DFT results

formula  space group  system  functional  remark  result  experiment
SiGeO4  Cmmm  -  PBE+U  -  atomic volume 8.9 A^3/atom  -
Ga2PSb  P-4m2  (001) plane strained biaxially by -1.2%  PBE  -  energy difference ΔE with respect to the unstrained lattice 2.486 meV per atom; ⟨σ∥⟩ (tension positive) -1.246 GPa  -
Ba2PbO4  Pbam  -  RPBE  -  harmonic average of the effective mass of holes over crystal directions 2.001 m₀  -
LuNi2B2C  I4/mmm  +3.6% biaxial strain in the (110) plane, other dimensions held  PET-OMAD-S (machine-learned potential)  -  energy difference ΔE with respect to the unstrained lattice 36.43 meV per atom; ⟨σ∥⟩ (tension positive) 14.54 GPa  -
HfZrSi2O8  I-4m2  -3% biaxial strain in the (001) plane  LDA  -  energy difference ΔE with respect to the unstrained lattice 27.52 meV per atom; ⟨σ∥⟩ (tension positive) -14.51 GPa  -
CaZrPt6B  P4mm  -  PBE  doubtful: it includes the strain energy of another functional's geometry  formation energy from the elements -0.82 eV per atom  -
Fe2PdNi  P4/mmm  -  PBEsol  -  formation energy from the elements 0.09 eV per atom  -
delafossite copper scandium oxide  R-3m  -  PBE  -  ρ 4.452 g/cm3; average nearest-neighbor distance 1.917 Å; a 3.249 Å; c 17.20 Å; mean distance between the scandium site and the 6 closest atoms 2.136 Å  a = 3.22, c = 17.099 Å (delafossite)
ZnTeO4  F-43m  -  r2SCAN  doubtful  harmonic average of the effective mass of holes over crystal directions 1.953 m₀  -
face-centered cubic elemental silver  -  under an applied pressure of 4.5 GPa  LAK  -  atomic volume 18.4 A^3/atom  Ag (Fm-3m) at ambient pressure: volume = 16.87 Å³/atom (diffraction)
Co3Ni2Si10  R-3m  -  r2SCAN  -  atomic volume 12.6 A^3/atom  -
SbGa4AlN6  P3m1  in the unit cell of YGa4AlN6  PBE  doubtful  electronic density of states near the Fermi level (within about 0.4 eV) 0.192 states/eV per atom  -
cooperite (platinum monosulfide)  -  -  PET-OMAD-S (machine-learned potential)  -  lowest optical phonon frequency at Γ (imaginary shown as negative) 105.6 cm⁻¹  -
VMoGeSi3  Amm2  -  PET-OMat-S (machine-learned potential)  -  lowest optical phonon frequency at Γ (imaginary shown as negative) 171.8 cm⁻¹  -
Nb2WMoO8  Cmm2  -  PET-OMat-S (machine-learned potential)  doubtful: it relaxed to a cell whose proportions differ from the given one's by over 8%  isotropic shear modulus μ (Hill approximation) 74.71 GPa; isotropic Young's modulus in the Voigt–Reuss–Hill (VRH) scheme 198.6 GPa  -
La5Sn3  P6_3/mcm  (10-10) plane strained biaxially by +3%  MACE-MPA-0 (machine-learned potential)  -  energy difference ΔE with respect to the unstrained lattice 11.51 meV per atom; ⟨σ∥⟩ (tension positive) 1.909 GPa  -